compound & symmetry & case & theory & result & lab value \\
\hline
TiSnS$_{2}$Se$_{2}$ & P3m1, #156 & (0001) in-plane biaxial strain of -0.5% & rVV10 & a-axis length 3.669 Å; c 11.95 Å; calculated density 4.634 g/cm3; average distance from each atom to its closest neighbor 2.582 Å; minimum first-shell coordination distance d$_{min}$ of Ti 2.467 Å; longest Ti bond length in the first coordination shell 2.636 Å & - \\
Al$_{2}$Cu$_{3}$Ni$_{3}$ & P$\bar{4}$m2, #115 & - & DFT (PBEsol) & a-axis length 3.653 Å; c 6.818 Å; calculated density 7.677 g/cm3; average distance from each atom to its closest neighbor 2.481 Å; minimum first-shell coordination distance d$_{min}$ of Ni 2.464 Å; longest Ni bond length in the first coordination shell 2.583 Å & - \\
3R-copper indium oxide & - & uniaxially strained by -3% along [0001] & DFT (PBE) & a-axis length 3.403 Å; c 16.99 Å; calculated density 6.147 g/cm3; average distance from each atom to its closest neighbor 1.919 Å; minimum first-shell coordination distance d$_{min}$ of Cu 1.823 Å; longest Cu bond length in the first coordination shell 1.823 Å & unstrained CuInO2 (3-layer polytype, R-3m): a = 3.29, c = 17.39 Å (powder) \\
WHfO$_{4}$ & Pc, #7 & uniaxially strained by +1% along [001] & DFT (PBEsol) & a-axis length 5.007 Å; length of lattice vector b 4.989 Å; c 5.349 Å; calculated density 10.86 g/cm3; average distance from each atom to its closest neighbor 2.038 Å; minimum first-shell coordination distance d$_{min}$ of W 1.976 Å & - \\
Ag2In & P63/mmc & at 10 GPa & DFT (r2SCAN) & a-axis length 4.643 Å; calculated density 10.50 g/cm3; average distance from each atom to its closest neighbor 2.721 Å; d$_{avg}$ (Ag site to first-shell neighbours) 2.947 Å & - \\
MoSSe & P3m1, #156 & - & PBE+D3(BJ) & a-axis length 3.210 Å; c 24.78 Å; calculated density 6.217 g/cm3; average distance from each atom to its closest neighbor 2.454 Å; minimum first-shell coordination distance d$_{min}$ of Se 2.513 Å; longest Se bond length in the first coordination shell 2.521 Å & MoSSe (P3m1): a = 3.25 Å (film, 1 layer, 13 K, STM height profile) \\
HfZrGe2O8 & P2 & - & DFT (r2SCAN) & a-axis length 4.648 Å; length of lattice vector b 5.513 Å; c 5.028 Å; calculated density 6.999 g/cm3; average distance from each atom to its closest neighbor 1.913 Å; conventional unit cell angle β 90.58 ° & - \\
CdPbSeTe & R3m, #160 & uniaxially strained by +1.5% along [11$\bar{2}$0] & DFT (r2SCAN) & a-axis length 4.330 Å; c 21.09 Å; calculated density 7.581 g/cm3; average distance from each atom to its closest neighbor 2.967 Å; minimum first-shell coordination distance d$_{min}$ of Pb 3.091 Å; longest Pb bond length in the first coordination shell 3.224 Å & - \\
ScYN$_{2}$ & P4/mmm, #123 & uniaxially strained by +2% along [110] & DFT (PBEsol) & a-axis length 3.342 Å; c 4.657 Å; calculated density 5.169 g/cm3; average distance from each atom to its closest neighbor 2.329 Å; minimum first-shell coordination distance d$_{min}$ of Y 2.329 Å; longest Y bond length in the first coordination shell 2.391 Å & - \\
MnBi2O6 & P42/mnm & - & PBE+U & a-axis length 4.986 Å; c 9.918 Å & - \\
Os & P63/mmc & - & DFT (PBEsol) & a-axis length 2.729 Å; c 4.311 Å; calculated density 22.72 g/cm3; average distance from each atom to its closest neighbor 2.670 Å; minimum first-shell coordination distance d$_{min}$ of Os 2.670 Å; longest Os bond length in the first coordination shell 2.729 Å & a = 2.73, c = 4.31 Å, density 22.5 g/cm³ (at STP) \\
Pb3HfZr2O9 & P4/mmm & at 10 GPa & DFT (PBE) & a-axis length 4.099 Å; c 12.30 Å; calculated density 9.053 g/cm3; average distance from each atom to its closest neighbor 2.216 Å; mean distance d$_{avg}$ of the 6 nearest atoms from the Zr site 2.052 Å & - \\
ordered Ge$_{0.8}$Si$_{0.2}$ & Imma, #74 & (001) in-plane biaxial strain of +1.5% & DFT (PBEsol) & a-axis length 4.038 Å; length of lattice vector b 4.040 Å; c 27.66 Å; calculated density 4.690 g/cm3; average distance from each atom to its closest neighbor 2.441 Å; minimum first-shell coordination distance d$_{min}$ of Si 2.396 Å & - \\
GaNi$_{3}$Ti$_{3}$Hf$_{2}$ & P6$_{3}$/mcm, #193 & - & DFT (PBE) & a-axis length 7.512 Å; c 5.908 Å & - \\
GeSi$_{2}$N$_{4}$ & Pm, #6 & (001) in-plane biaxial strain of +1.6% & DFT (PBE) & a-axis length 7.928 Å; length of lattice vector b 3.033 Å; c 7.771 Å; calculated density 3.811 g/cm3; average distance from each atom to its closest neighbor 1.771 Å; minimum first-shell coordination distance d$_{min}$ of Si 1.728 Å & - \\
CaCo3Mn4O12 & Im-3 & - & PBE+U & a-axis length 7.416 Å & - \\
ordered Ta$_{0.5}$Nb$_{0.5}$N & Imm2, #44 & uniaxially strained by +2% along [001] & DFT (PBE) & a-axis length 2.937 Å; length of lattice vector b 5.761 Å; c 5.216 Å; calculated density 11.36 g/cm3; average distance from each atom to its closest neighbor 2.233 Å; minimum first-shell coordination distance d$_{min}$ of Nb 2.236 Å & - \\
Tl$_{3}$Ni$_{3}$Sr & Pmmn, #59 & - & DFT (PBE) & a-axis length 4.217 Å; length of lattice vector b 7.858 Å; c 8.807 Å & - \\
ordered Ta$_{0.5}$Nb$_{0.5}$O$_{2}$ & Cmmm, #65 & - & DFT (PBEsol) & a-axis length 6.976 Å; length of lattice vector b 6.981 Å; c 2.876 Å; calculated density 8.009 g/cm3; average distance from each atom to its closest neighbor 2.012 Å & - \\
Nb$_{3}$Ag$_{2}$S$_{6}$Te & Amm2, #38 & (001) in-plane biaxial strain of -1.5% & DFT (r2SCAN) & a-axis length 8.098 Å; length of lattice vector b 9.822 Å; c 5.826 Å; calculated density 5.836 g/cm3; average distance from each atom to its closest neighbor 2.472 Å; minimum first-shell coordination distance d$_{min}$ of Ag 2.507 Å & - \\
TiSiN$_{2}$O & Cc, #9 & at a pressure of 4 GPa & DFT (r2SCAN) & a-axis length 9.454 Å; length of lattice vector b 5.683 Å; c 5.000 Å; calculated density 2.966 g/cm3; average distance from each atom to its closest neighbor 1.698 Å; minimum first-shell coordination distance d$_{min}$ of O 1.623 Å & - \\
CrCdCuF$_{6}$ & P$\bar{3}$1c, #163 & - & PBE+U & a-axis length 5.445 Å; c 9.590 Å & - \\
Al$_{2}$GaNAs$_{2}$ & P3m1, #156 & - & DFT (PBE) & a-axis length 3.747 Å; c 9.374 Å; calculated density 4.188 g/cm3; average distance from each atom to its closest neighbor 2.221 Å & - \\
Ga3AsSb2 & Cm & Cm order & DFT (PBEsol) & a-axis length 7.314 Å; length of lattice vector b 12.68 Å; c 4.223 Å; calculated density 5.481 g/cm3; average distance from each atom to its closest neighbor 2.529 Å & - \\